DFT results

Calculations on antifluorite Mg2Sn with PBEsol yield a cell parameter a of 6.746 angstrom, a mass density of 3.620 g cm⁻³, a mean nearest-neighbour (NN) spacing of 2.921 angstrom, a d_min(Sn–first shell) of 2.921 angstrom and a longest Sn bond length in the first coordination shell of 2.921 angstrom. When it is measured, a = 6.777 Å (fluorite type (C1)) and the density is 3.6 g/cm³ (300 K).

With LDA, we obtain for CdSeTe2Zn2 [I-4m2, #119] a V/N of 26.7 A^3/atom.

With LDA, we obtain for AgPt2Ti [P-6m2, #187] a DOS near E_F (about ±0.2 eV) of 0.763 states/eV per atom and an average Fermi velocity of 4.623 10⁵ m/s.

With vdW-DF2, we obtain for Nb2CN [P3m1] a formation enthalpy of -0.60 eV per atom.

Calculations on AlB2-type B2Hf with PBEsol yield a stiffness matrix element C33 of 475.5 GPa, a stiffness matrix element C44 of 277.9 GPa, a Hill-averaged Poisson ratio of 0.134, a polycrystalline longitudinal sound velocity of 7.304 km/s, a transverse wave speed c_T in a polycrystalline solid of 4.749 km/s and a θ_D^el of 725.6 K. As measured, it has a Poisson's ratio of 0.12 (298 K) and a Debye temperature of 499 K (calorimetric, low temperature, acoustic modes only convention, low-temperature heat capacity).

Calculations on WNbC2 [P-6m2] with r2SCAN yield an ab-plane electron-phonon resistivity at room temperature of 23.39 μΩ·cm, a phonon-limited resistivity along the c axis at room temperature of 95.40 μΩ·cm, an electron-phonon coupling strength λ of 0.591 and an electron MFP at room temperature of 3.825 nm.

Calculations on BeS2Zn [P-4m2, #115] with PBEsol yield a cell parameter a of 3.588 angstrom, a cell parameter along the c axis of 5.156 angstrom, a mass density of 3.464 g cm⁻³, a mean nearest-neighbour (NN) spacing of 2.170 angstrom, a d_min(Zn–first shell) of 2.297 angstrom and a longest Zn bond length in the first coordination shell of 2.297 angstrom.

With SCAN, we obtain for ordered Sn0.5Ge0.5 [P63mc, #186] a DOS near E_F (about ±0.2 eV) of 0.029 states/eV per atom.

Calculations on CNb2 [P-3m1, #164] (pressure: 12 GPa) with PBEsol yield a ΔV/V_0 of -4.566 %.

With PBEsol, we obtain for ordered Mg0.5Hg0.5S [P-4m2, #115] (-2% biaxial strain parallel to (001)) (remark: without LO-TO splitting) a highest optical phonon frequency at Γ of 349 cm^-1.

With PBEsol, we obtain for Ni3Sn2Te2 [R-3m, #166] (remark: without LO-TO splitting) a highest optical phonon frequency at Γ of 288 cm^-1.

Calculations on half-Heusler PtSbY with LDA yield a V/N of 22.6 A^3/atom. When it is measured, the volume is 23.05 Å³/atom (diffraction).

Calculations on C2SiTi [P3m1, #156] with r2SCAN yield a theoretical E_g of 1.24 eV.

Calculations on Cu2MgS2 [I4/mmm, #139] with r2SCAN+rVV10 yield a theoretical E_g (direct) of 0.691 eV.

Calculations on antifluorite Na2Se [Fm-3m, #225] (+3% biaxial strain parallel to (001)) with SevenNet-0 (machine-learned potential) yield a V/N of 28.4 A^3/atom. When unstrained Na2Se (Fm-3m) is measured, the volume is 26.31 Å³/atom (diffraction).

Calculations on face-centered cubic Zr with PET-OMat-S (machine-learned potential) yield a V/N of 23.2 A^3/atom. Experimentally, Zr (Im-3m) has a volume of 23.72 Å³/atom (diffraction).

Calculations on B2 AuZn [Pm-3m] with PBEsol yield a V/N of 15.3 A^3/atom. Experimentally, AuZn (Pm-3m) has a volume of 16.23 Å³/atom (diffraction).

Calculations on MoRu3 [P-6m2, #187] with PBEsol yield a ρ(300 K) of 15.9 μΩ·cm.

Calculations on CaFSbZn [P4/nmm, #129] with PET-OMAD-S (machine-learned potential) yield a Hill shear modulus of 22.48 GPa, an E_Hill of 58.79 GPa, a stiffness matrix element C11 of 108.0 GPa, a stiffness matrix element C12 of 35.01 GPa, a stiffness matrix element C13 of 32.38 GPa and a stiffness matrix element C33 of 61.01 GPa.

Calculations on ordered In0.25Al0.75P [P-4m2, #115] with PBEsol (remark: without LO-TO splitting) yield a highest optical phonon frequency at Γ of 450 cm^-1.

With LDA, we obtain for Al2N4ScY [P4mm, #99] (remark: doubtful: the gap is so narrow that the bands may be crossed or inverted) a theoretical E_g of 0.03 eV.

With r2SCAN, we obtain for rocksalt SbSc [Fm-3m, #225] (remark: doubtful: it includes the strain energy of another functional's geometry) a formation enthalpy of -1.14 eV per atom. In the lab, it shows a formation enthalpy of -224 kJ/mol, or -1.161 eV/atom (298 K, direct synthesis calorimetry).

Calculations on PbSe2 [P42/mnm, #136] with PBEsol yield a DOS near E_F (about ±0.2 eV) of 0.693 states/eV per atom.

With PBEsol, we obtain for Cd3STe2 [I-4m2, #119] a minimum optical phonon frequency ω_min at the Γ point (imaginary modes negative) of 30.45 cm^-1, an isotropic average of the lattice thermal conductivity tensor at room temperature of 3.683 W m-1 K-1, a lattice thermal conductivity perpendicular to the c axis at room temperature of 4.077 W m-1 K-1 and an average lattice thermal conductivity of the isotopically pure crystal at room temperature of 3.735 W m-1 K-1.